Simulation summary

crystal	symmetry	system	method	remark	result	experiment
V2MoSe	P4/nmm	-	r2SCAN meta-GGA	-	bulk elastic modulus 73 GPa	-
Gd2CoOsB4	P2_1/m	(101) surface plane	r2SCAN meta-GGA	-	surface energy σ 1.48 J m-2	-
PtSbP	P2_13	(100) surface plane	r2SCAN meta-GGA	-	ionisation energy 5.05 eV	-
BaMgPt2O6	C2/m	-	r2SCAN meta-GGA	-	D_calc 7.14 g/cc; decomposition energy ΔE_d (compound minus competing phases) -23 meV per atom; cohesive energy 4.91 eV atom⁻¹	-
SrAg6Al4Ge2O12	C2/m	-	r2SCAN meta-GGA	-	bulk elastic modulus 134 GPa	-
Na2PbCd3O6	P3_112	-	HSE06 hybrid DFT	-	total magnetic moment per atom 0.00 Bohr magnetons per atom	-
LiSiC	P63/mmc	-	HSE06 hybrid DFT	-	V/N 12.3 Å3/atom	-
SmYbHf2Si8C3N11	P1	-	r2SCAN meta-GGA	-	V/N 11.3 Å3/atom	-
RuAs	P63/mmc	(20-23) surface	r2SCAN meta-GGA	perhaps lowered by a distortion	surface energy σ 0.88 J m-2	-
MgNb2Ni3Sb4	I-42d	-	r2SCAN meta-GGA	-	D_calc 8.06 g/cc; decomposition energy ΔE_d (compound minus competing phases) 195 meV per atom; cohesive energy 4.07 eV atom⁻¹; D(E_F) 0.26 per eV per atom	-
ZnPbP8	Cmcm	-	r2SCAN meta-GGA	-	D_calc 3.23 g/cc; decomposition energy ΔE_d (compound minus competing phases) 119 meV per atom; cohesive energy 3.16 eV atom⁻¹	-
Pt3Hf3Re8Se12S16	P-1	-	vdW-DF-cx	-	V/N 20.9 Å3/atom	-
SmInS3	Pnma	-	HSE06+D3	-	V/N 21.1 Å3/atom	-
Be4Pd2Se5S	P-4m2	-	r2SCAN meta-GGA	-	V/N 18.2 Å3/atom	-
CaMnBi2	P4/nmm	-	r2SCAN+rVV10	-	largest atom-resolved magnetic moment 4.24 μB; J_s 0.00 T; magnitude of the spin polarization at the Fermi level 0.00 %; magnetic energy difference ΔE = E_other − E_FM (lowest-energy other order) -262 meV per magnetic atom	ordered moment 3.68 μB (single crystal, for Mn, 50 K, single-crystal neutron diffraction)
Sr2HoMoO6	P21/c	-	r2SCAN+U	4f levels left out	calculated band gap 1.01 eV	-